Computed values

| formula | symmetry | system | theory | remark | result | measured |
|---|---|---|---|---|---|---|
| CuNiSn | I4/mmm, no. 139 | - | PBE | - | cell volume per atom 15.2 Å^3/atom | - |
| VNbSe4 | P21/c, no. 14 | FM spin arrangement | r2SCAN | - | net magnetization 0.33 μ_B/atom | - |
| PtCuAl | P3m1, no. 156 | - | PET-OMat-S (machine-learned potential) | - | cell volume per atom 14.3 Å^3/atom | - |
| WMoS4 | P-6m2, no. 187 | under uniaxial strain of -1% in the [1-100] direction | LDA | - | theoretical energy gap 0.74 eV | unstrained WMoS4 (alloy, P63/mmc): band gap = 1.4 eV (photoluminescence at ambient conditions) |
| Al2AsSb | P-4m2 | - | LDA | - | lowest Γ-point phonon frequency excluding acoustic modes (imaginary reported as negative) 78.81 cm^-1 | - |
| La3LuO6 | Pm, no. 6 | - | PBE | doubtful | electron effective mass 2.62 mₑ | - |
| BaNCSCl | P21/m, no. 11 | +3% strain along [010], no Poisson relaxation | HSE06@PBE | - | theoretical energy gap 5.36 eV | - |
| TaNbO5 | Cm | -1.5% biaxial strain in the (001) plane | r2SCAN | - | longest Ta–neighbour distance in the first coordination sphere 2.105 Å; strain perpendicular to the (001) plane 2.648 % | - |
| Nb2GeSn | P-6m2, no. 187 | - | PET-MAD-S 1.6 (machine-learned potential) | - | lowest Γ-point phonon frequency excluding acoustic modes (imaginary reported as negative) 117.1 cm^-1 | - |
| SnF4 | I4/mmm | +1.6% biaxial strain in the (001) plane | PET-OMAD-S+D3(BJ) (machine-learned potential) | - | cell volume per atom 13.6 Å^3/atom | unstrained SnF4 (I4/mmm): volume = 13.01 Å³/atom (diffraction) |
| Ta2Co | I4/mcm | - | PBEsol | - | mean density of states in a window of roughly ±0.2 eV centred on EF 0.822 states/eV per atom; direction-averaged Drude plasma frequency 3.744 eV; in-plane Drude plasma frequency 3.772 eV; free-carrier plasma energy in the c direction 3.688 eV; bulk resistivity × MFP, directional mean 12.38 10⁻¹⁶ Ω m²; basal-plane ρλ 12.40 10⁻¹⁶ Ω m² | - |
| WSeTe | P-3m1, no. 164 | - | HSE06@PBE | - | theoretical energy gap 0.96 eV | - |
| Cu6SeO5 | Cm, no. 8 | - | PBEsol | - | mean density of states in a window of roughly ±0.4 eV centred on EF 0.758 states/eV per atom | - |
| Rb | Im-3m | - | rev-vdW-DF2 | - | mean density of states in a window of roughly ±0.2 eV centred on EF 0.885 states/eV per atom; mean Fermi velocity ⟨vF⟩ 7.375 10⁵ m/s | - |
| LuYO3 | P3m1 | +1% biaxial strain in the (0001) plane | GW (G0W0@PBE) | doubtful: the result may have an error that comes from the set-up or the analysis | theoretical direct gap Eg,dir 4.521 eV | - |
| BaMnAsBi | I4/mmm, no. 139 | - | PBE | - | cell volume per atom 28.9 Å^3/atom | - |
| Ru3Co | Cmmm, no. 65 | - | LDA | doubtful | E_form 0.53 eV/atom | - |
| gallium arsenide | - | +1% (110) biaxial strain | MACE-MPA-0 (machine-learned potential) | - | strain energy per atom 1.865 meV per atom; mean biaxial stress (tension positive) 1.246 GPa | - |
| YScV2O6 | P-3m1, no. 164 | - | MACE-MPA-0 (machine-learned potential) | - | cell volume per atom 12.4 Å^3/atom | - |
| niobium ditelluride | P63/mmc, no. 194 | - | PBE+D3(BJ) | - | E_form -0.43 eV/atom | - |
| In3PAsSb | Cm, no. 8 | - | MACE-MPA-0 (machine-learned potential) | - | lowest Γ-point phonon frequency excluding acoustic modes (imaginary reported as negative) 39.18 cm^-1 | - |
| tin dioxide | P6222, no. 180 | - | SevenNet-0 (machine-learned potential) | - | E_form -1.28 eV/atom | SnO2 (rutile, P42/mnm): formation enthalpy = -138.8 kcal/mol |
| Co2Ni2SiGe | P3m1 | - | WC | - | mean density of states in a window of roughly ±0.2 eV centred on EF 0.791 states/eV per atom; highest spin moment of any atom 0.000 μB | - |
| GeSb2S4 | I-4m2 | - | AM05 | - | cell volume per atom 22.5 Å^3/atom | - |
| Tl2Mn2O7 | Fd-3m, no. 227 | - | r2SCAN | - | net magnetization 0.54 μ_B/atom | saturation moment per atom = 0.498 μB (pyrochlore) |
| half-Heusler TiPtGe | F-43m, no. 216 | - | PBEsol | - | cell volume per atom 17.3 Å^3/atom | - |
| Li2BiSbS4 | Pmma | at 0.5 GPa | r2SCAN | - | longest S–neighbour distance in the first coordination sphere 2.872 Å; ΔV/V -0.804 % | - |
| rutile hafnia | - | - | PBEsol | - | bulk elastic modulus 231 GPa | HfO2 (PbCl2 type, Pnma): bulk modulus = 340 GPa |
| YIn2GaO6 | R3, no. 146 | under uniaxial strain of -1% in the [1-100] direction | PBE | - | strain energy per atom 0.658 meV per atom; axial stress under uniaxial loading (tensile positive) -1.678 GPa | - |
| Se2S | C2, no. 5 | -3% (001) biaxial strain | PBE+D3(BJ) | doubtful | mean clamped-ion dielectric constant 16.54; mean long-wavelength refractive index 4.067 | - |
| Ta3Nb3Ge2 | R32 | - | PET-OMAD-S (machine-learned potential) | - | lowest Γ-point phonon frequency excluding acoustic modes (imaginary reported as negative) 83.79 cm^-1 | - |
| Hf2TiS6 | - | sheet | PBEsol | - | IP 6.10 eV | - |